Simulation summary

When Ba2CuAuO4 in #12 is calculated with DFT-PBEsol (remark: doubtful), the ε(0) is 21.2.

When ZB gallium arsenide (ε_[111] = +1.2%, uniaxial) is calculated with DFT-HSE06, the mean atomic volume is 23.0 Å3/atom. Measurements on unstrained GaAs (F-43m) find a volume of 22.59 Å³/atom (diffraction).

We ran DFT-HSE06 on magnesium gallium selenide (MgGa2Se4) in #111 and found that its density is 4.449 g cm⁻³, its avg. NN distance r_NN is 2.453 Å, its lattice parameter along the a axis is 5.491 Å, its cell parameter along the c axis is 5.936 Å and its mean distance between the selenium site and the 3 closest atoms is 2.479 Å.

When Ti6LiAs2 in #189 is calculated with DFT-HSE06, the E_form is -0.47 eV atom⁻¹.

We ran rMS-RPBEl on TaAl2 in #65 and found that its density of electronic states g(E) within roughly 0.2 eV on either side of the Fermi level is 0.470 states/eV per atom.

We ran rVV10 on InSbGeTe4 in #160 and found that its E_form is -0.15 eV atom⁻¹.

We ran rev-vdW-DF2 on NiCuS2 in P-4m2 and found that its mean atomic volume is 16.7 Å3/atom.

When CdBe3SeTe3 in #38 is calculated with PBEsol+D3(BJ), the E_form is -0.34 eV atom⁻¹.

When TaMoCoPt in #2 is calculated with HISS, the density of electronic states g(E) within roughly 0.4 eV on either side of the Fermi level is 0.356 states/eV per atom.

We ran DFT-PBEsol on ordered TiGe0.5Si1.5 in #129 and found that its E_form is -0.43 eV atom⁻¹.

We ran HSE06+D3(BJ) on InGaTe3 in Cmc21 and found that its E_form is -0.34 eV atom⁻¹.

We ran MACE-MPA-0 (machine-learned potential) on BaIr2Ru in #160 (remark: without LO-TO splitting) and found that its maximum zone-center phonon frequency (no LO-TO splitting) is 140 1/cm.

When beta-GaS in P63/mmc (+1% uniaxial strain along [11-20]) is calculated with HSE06+D3, the calculated direct band gap is 2.708 eV, the E_strain is 0.722 meV atom⁻¹ and the uniaxial stress (tension positive) is 1.077 GPa. Measurements on unstrained GaS (P63/mmc) find a smallest direct gap of 2.92 eV (modulated reflectance at room temperature).

We ran vdW-DF-cx on Ga2AlB2N5 in #160 and found that its effective mass of electrons is 0.41 mₑ.

When Au8OF6 in #148 is calculated with DFT-HSE06 (remark: doubtful), the calculated direct band gap is 1.270 eV.

When LaAuInGa2 in Imm2 is calculated with LDA (VWN), the density of electronic states g(E) within roughly 0.2 eV on either side of the Fermi level is 0.306 states/eV per atom.

When CrCo5 in #65 is calculated with DFT-PBEsol (remark: doubtful), the mean atomic volume is 10.3 Å3/atom.

We ran PET-OMat-S (machine-learned potential) on Mg3Zn4S7 in #160 and found that its shear modulus (VRH average) is 25.63 GPa, its Hill Young's modulus E_H is 67.62 GPa, its C11 is 104.3 GPa, its C12 is 43.98 GPa, its C13 is 37.07 GPa and its C33 is 115.7 GPa.

When ordered ZnS0.5Se0.5 in #156 is calculated with PBE0, the calculated direct band gap is 3.333 eV.

When AgAuCuSbTe4 in #16 is calculated with DFT-HSE06, the lowest zone-centre optic mode frequency (negative when imaginary) is -30.52 1/cm.

When PbGe2 in #44 (constrained to the SnGe2 lattice) is calculated with DFT-PBEsol, the calculated bandgap energy is 0.00 eV.

We ran EAM (force field) on Ti4WCo3 in #123 and found that its lowest zone-centre optic mode frequency (negative when imaginary) is 82.18 1/cm.

When arsenic trioxide (As2O3) in #159 is calculated with DFT-r2SCAN, the lowest zone-centre optic mode frequency (negative when imaginary) is 51.06 1/cm, the average electronic part of the relative permittivity is 4.022, the isotropically averaged refractive index n(λ → ∞) is 2.006 and the optical birefringence (extraordinary minus ordinary) is 0.277. Experiment gives As2O3 (arsenolite, Fd-3m) a refractive index of 1.748 (single crystal, at 671 nm). Experiment gives As2O3 (claudetite, P21/c) a size of the birefringence of 0.14 (greatest minus least index).

We ran DFT-r2SCAN on KInSe2 in #164 (remark: without LO-TO splitting) and found that its maximum zone-center phonon frequency (no LO-TO splitting) is 197 1/cm.

When V3Cr2W7 in #71 is calculated with DFT-PBEsol (remark: without LO-TO splitting), the maximum zone-center phonon frequency (no LO-TO splitting) is 321 1/cm.

We ran SevenNet-0 (machine-learned potential) on ordered Ni5Sn0.5Ge0.5 in #12 and found that its bulk modulus K is 191 GPa.

We ran PET-OMAD-S (machine-learned potential) on pyrite-type magnesium ditelluride and found that its mean atomic volume is 28.6 Å3/atom. As measured, it has a volume of 28.89 Å³/atom (diffraction).

We ran LDA (VWN) on V2CGe in C2/m (remark: doubtful: it includes the strain energy of another functional's geometry) and found that its ΔE relative to P63/mmc is 90.92 meV atom⁻¹.

When CaMgIn2I6 in #6 is calculated with rVV10 (remark: without LO-TO splitting), the maximum zone-center phonon frequency (no LO-TO splitting) is 203 1/cm.

We ran vdW-DF-cx on HfScPdAu3 in Imm2 (remark: doubtful: it includes the strain energy of another functional's geometry) and found that its mixing energy relative to Sc2PdAu3 and Hf2PdAu3 in the P4mm structure is -18.75 meV atom⁻¹.

When CaZn in Pm-3m is calculated with DFT-PBEsol, the mean atomic volume is 23.6 Å3/atom.

We ran MACE-MPA-0 (machine-learned potential) on V8Pt in I4/mmm and found that its bulk modulus K is 211 GPa.